DFT results

formula, space group, system, measured, theory, mean atomic volume [Å³/atom]
GaLa2MgN, #123, -, -, SevenNet-l3i5 (machine-learned potential), 23
TiO, #187, -, TiO (Fm-3m): volume = 9.89 Å³/atom (diffraction), PBEsol, 9
KSbO2, #15, -, -, LDA, 17
RuLuNaH6, #216, -, -, AM05, 9
CaGe, #63, -, -, PBEsol, 24
InMgBr3, #221, -, InMgBr3 (Pnma): volume = 28.69 Å³/atom (diffraction), GAM, 32
PtRu3Lu2, #166, -, -, r2SCAN, 17
AgFr2AsCl6, #225, +2.4% biaxial strain in the (001) plane, -, PBEsol, 28
Al5P3As2, #160, +2.4% biaxial strain in the (0001) plane, -, r2SCAN, 22
BaSb2As2O11, #166, -, -, r2SCAN+D3(BJ), 15
Heusler SnFeCo2, -, -, -, rMS-RPBEl, 13
ZnCd3O4, Pmmm, -, -, HSE06, 12
In3GaP3Sb, #8, -, -, MS-B86bl, 27
Ga5In2P3As4, #160, -, -, r2SCAN, 23
delafossite AlCuO2, #166, +3% biaxial strain in the (10-10) plane, unstrained AlCuO2 (R-3m): volume = 10.04 Å³/atom (diffraction), r2SCAN-L, 10
L12 Co3Ta, #221, -, volume = 12.36 Å³/atom (diffraction), rev-vdW-DF2, 12